Calculations on rocksalt TiC (strained +3.38% in shear between [110] and [001]) with GGA-PBEsol yield a resistivity at 300 K of 11.9 μΩ cm. In experiments on unstrained TiC (Fm-3m), the resistivity is 70 μΩ cm (ceramic, 293 K). Calculations on L12 LaPd$_3$ (space group Pm$\bar{3}$m, cubic) (-1.2% biaxial strain parallel to (001)) with GGA-PBEsol yield a resistivity at 300 K of 7.1 μΩ cm. Calculations on cubic InTe (space group Fm$\bar{3}$m, cubic) (at 2 GPa) with r2SCAN meta-GGA yield a resistivity at 300 K of 18.7 μΩ cm. Calculations on trigonal NiCuRu (space group P3m1, trigonal) with GGA-PBEsol yield a resistivity at 300 K of 13.3 μΩ cm. Calculations on antiperovskite La3AlN (space group Pm-3m) (on the lattice of La3InN) with GGA-PBEsol yield a resistivity at 300 K of 35.2 μΩ cm. Calculations on tetragonal TaMo$_3$ (space group P4/mmm, tetragonal) (with the lattice vectors of WMo$_3$) with r2SCAN meta-GGA yield a resistivity at 300 K of 4.1 μΩ cm. Calculations on cubic TaC with r2SCAN meta-GGA yield a resistivity at 300 K of 20.3 μΩ cm. Experiment gives it a resistivity of 25 μΩ cm (295 K, handbook value). With GGA-PBEsol, we obtain for α-W a resistivity at 300 K of 5.2 μΩ cm. Experiment gives it a resistivity of 5.6 μΩ cm (bulk). Calculations on trigonal WMoCSi (space group P3m1, trigonal) with GGA-PBEsol yield a resistivity at 300 K of 20.3 μΩ cm. With GGA-PBEsol, we obtain for hexagonal close-packed Zr (uniaxial strain ∥ [11$\bar{2}$0]: +2.4%, transverse dimensions constant) a resistivity at 300 K of 55.2 μΩ cm. Experiment gives unstrained Zr (hcp, P63/mmc) a resistivity of 40 μΩ cm (293 K). Calculations on Ti$_2$CSn MAX phase with GGA-PBEsol yield a resistivity at 300 K of 13.4 μΩ cm. With r2SCAN meta-GGA, we obtain for blue gold (AuIn$_2$) a resistivity at 300 K of 7.8 μΩ cm. In experiments on it, the resistivity is 8 μΩ cm (295 K, quoted from Jan et al.). Calculations on Ti (space group Fm-3m) (at 8 GPa) with GGA-PBEsol yield a resistivity at 300 K of 31.8 μΩ cm. Experimentally, Ti (P63/mmc) at ambient pressure has a resistivity of 39 μΩ cm (polycrystal, 273 K, handbook value). With GGA-PBEsol, we obtain for tetragonal VSb$_2$ (space group I4/mcm, tetragonal) a resistivity at 300 K of 60.7 μΩ cm. Calculations on trigonal Hf$_2$TaC$_3$ (space group P$\bar{3}$m1, trigonal) with GGA-PBEsol yield a resistivity at 300 K of 17.7 μΩ cm. With GGA-PBEsol, we obtain for CsCl-type MgY (under uniaxial strain of +0.8% in the [110] direction) a resistivity at 300 K of 46.6 μΩ cm. With GGA-PBEsol, we obtain for RuIr (space group P4/mmm) a resistivity at 300 K of 6.0 μΩ cm. With GGA-PBEsol, we obtain for bcc Mo (remark: doubtful) a resistivity at 300 K of 5.3 μΩ cm. Experimentally, it has a resistivity of 5.2 μΩ cm (bulk). Calculations on A15 Nb$_3$Ir with GGA-PBEsol yield a resistivity at 300 K of 39.4 μΩ cm. Calculations on CsCl-type TiOs with GGA-PBEsol yield a resistivity at 300 K of 3.9 μΩ cm. With GGA-PBEsol, we obtain for orthorhombic HfTaSi (space group Ima2, orthorhombic) a resistivity at 300 K of 28.0 μΩ cm. Calculations on face-centered tetragonal In (under uniaxial strain of +1% in the [100] direction) with GGA-PBEsol yield a resistivity at 300 K of 7.7 μΩ cm. When unstrained In (I4/mmm) is measured, the resistivity is 8.75 μΩ cm (295 K, residual resistivity subtracted). Calculations on hexagonal AgIn (space group P$\bar{6}$m2, hexagonal) with r2SCAN meta-GGA yield a resistivity at 300 K of 13.3 μΩ cm. With GGA-PBEsol, we obtain for cubic Ir$_2$B (space group Fm$\bar{3}$m, cubic) (remark: doubtful) a resistivity at 300 K of 15.4 μΩ cm.